Calculated properties

crystal & space group & case & measured & theory & remark & ionisation energy [eV] \\
\hline
alpha-PbO2-type titanium(IV) oxide(001) surface & - & film 7.4 angstroms in thickness & TiO2 (P42/mnm): ionisation energy 7.57 eV (single crystal, (001) face, UPS work function plus XPS valence-band edge) & SCAN & - & 6.98 \\
moganite (silicon(IV) oxide) & C2/c & (001) slab, film 13.7 angstroms in thickness & SiO2 (amorphous): ionisation energy 9.4 eV & PBE0@PBE & - & 8.50 \\
zinc-blende aluminium arsenide(110) surface & - & film 10.1 angstroms in thickness & AlAs (F-43m): ionisation energy 6 eV & vdW-DF-C09 & - & 5.29 \\
Sb4SSe2Te3 & Cm & sheet, 1 layer & - & PBE+D3 & doubtful & 5.03 \\
ZnSiN2 & R3m & (11-20) surface, 9.3 Å film & - & HSE06@PBE & - & 6.40 \\
β-NaFeO2-type zinc germanium dinitride(100) surface & - & film 8.2 angstroms in thickness & - & DFT-PBEsol & - & 5.58 \\
BaSeS & Cc & (010) surface, 9.8 Å film & - & DFT-r2SCAN & - & 4.54 \\
Y$_2$TeO$_6$(10$\bar{1}$1) surface & R$\bar{3}$ & film 4.9 angstroms in thickness & - & HSE06@PBE & - & 7.12 \\
orthorhombic perovskite sodium magnesium trifluoride(100) surface & - & film 11.0 angstroms in thickness & - & DFT-PBE & - & 7.85 \\
Zn$_3$CdS$_4$ & - & (11$\bar{2}$0)-oriented slab, ~8 Å thick, indexed on the ordered crystal's axes, outermost S replaced by Te & - & PBE+D3 & - & 5.87 \\
InBP$_2$(11$\bar{2}$0) surface & R3m & film 7.3 angstroms in thickness & - & r²SCAN+rVV10 & - & 5.20 \\
SiCO4 & C2221 & (110) surface, 9.0 Å film & - & RPBE & - & 8.43 \\